First-principles data

PBEsol predicts that hexagonal La3CuGeSe7 (space group P63, hexagonal) has a max. Γ phonon freq. (computed cell) of 292.5 cm⁻¹.

r2SCAN predicts that B2 RuAl (space group Pm-3m) (-2.4% uniaxial strain along [001]) has a calculated VBM–CBM gap of 0.0 eV. Measurements on unstrained RuAl (Pm-3m) find a band gap of 0 eV (metallic, no gap).

HSE06 gives AgGa2Ge (space group P4/mmm) (remark: doubtful: the k-mesh, or the interpolation on it, may be too coarse) an electronic density of states near the Fermi level (within about 0.2 eV) of 0.363 states/eV per atom and an average Fermi velocity of 11.24 10⁵ m/s.

PBEsol gives trigonal RbScMnCl6 (space group P312, trigonal) a Hill-averaged shear modulus G_H of 7.25 GPa, a Young's modulus E in the Hill approximation of 19.12 GPa, an elastic tensor component C11 of 36.18 GPa, an elastic tensor component C12 of 16.35 GPa, an elastic tensor component C13 of 12.08 GPa and an elastic tensor component C33 of 17.60 GPa.

HSE06 predicts that Mg3TaNb2Pt6 (space group Cmmm) has a calculated VBM–CBM gap of 0.0 eV.

PBEsol+D3(BJ) gives sphalerite (zinc monosulfide) (-2% axial strain in the [001] direction) a strain energy per atom of 1.318 meV/atom and a longitudinal stress in uniaxial tension (+) or compression (−) of -1.079 GPa.

PBEsol predicts that tetragonal ordered CdS0.5Se0.25Te0.25 (space group I-4m2, tetragonal) (at p = 1.5 GPa) has a volume of 22 Å^3/atom.

optB88-vdW gives tetragonal VMnAl (space group I4mm, tetragonal) a volume of 13 Å^3/atom.

r2SCAN gives cubic SrF2 (space group Fm-3m) a B_0 of 75 GPa. When it is measured, the bulk modulus is 69.9 GPa.

MACE-MPA-0 (machine-learned potential) predicts that rhombohedral AuAlS2 (space group R-3m, rhombohedral) has a B_0 of 82 GPa.

PBEsol predicts that tetragonal ordered LiMg0.5Zn0.5As (space group P-4m2, tetragonal) has a formation energy from the elements of -0.5 eV per atom.

LDA gives trigonal Pb2P2Te5 (space group P-3m1, trigonal) a min. optical phonon freq. at Γ (imag. as negative) of 34.81 cm⁻¹.

PBEsol gives monoclinic ordered Si0.5Ge0.25Sn0.25 (space group Cm, monoclinic) (-1% axial strain in the [010] direction) (remark: without LO-TO splitting) a top zone-centre optical mode of 430 cm⁻¹.

PBEsol gives cubic Mg2Sc6C (space group Fm-3m, cubic) a volume of 21 Å^3/atom.

HSE06 gives trigonal TiNbMo4 (space group P-3m1, trigonal) a B_0 of 234 GPa.

PBEsol gives tetragonal CuInSn (space group P42/mmc, tetragonal) a ρ(300 K) of 7 micro-ohm cm.

PET-OMat-S (machine-learned potential) gives tetragonal DyCoSi (space group P4/nmm, tetragonal) a min. optical phonon freq. at Γ (imag. as negative) of 101.8 cm⁻¹.

PBEsol predicts that trigonal ordered Sc0.25Ga0.25Al0.5N (space group P3m1, trigonal) has a volume of 12 Å^3/atom.

HSE06 gives tetragonal GeS2 (germanium disulphide) (space group I-42d, tetragonal) (at p = 6 GPa) a calculated direct band gap of 3.340 eV.

PBEsol predicts that trigonal AlSiS3 (space group P-31m, trigonal) has an elastic tensor component C33 of 95.35 GPa, an elastic tensor component C44 of 36.54 GPa, a max. Γ phonon freq. (computed cell) of 500.9 cm⁻¹, a Poisson's ratio (Hill) of 0.237, a longitudinal wave speed c_L in a polycrystal of 6.981 km/s and an aggregate shear-wave velocity V_S of 4.101 km/s.

r2SCAN predicts that orthorhombic Ra2SO (space group Imm2, orthorhombic) has an average electron effective mass of 0.28 m_0.

HSE06 predicts that trigonal Sn2Ge3C (space group P3m1, trigonal) ((10-10) in-plane biaxial strain of -1.2%) has a volume of 22 Å^3/atom.

rigid-ion Morse (force field) gives orthorhombic Ca2CoO3 (space group Immm, orthorhombic) (remark: doubtful: it relaxed to a cell whose proportions differ from the given one's by over 8%) a min. optical phonon freq. at Γ (imag. as negative) of -119.7 cm⁻¹.

PBEsol gives In3AlP2Sb2 (space group Pmm2) a Debye temperature (elastic) of 251.5 K.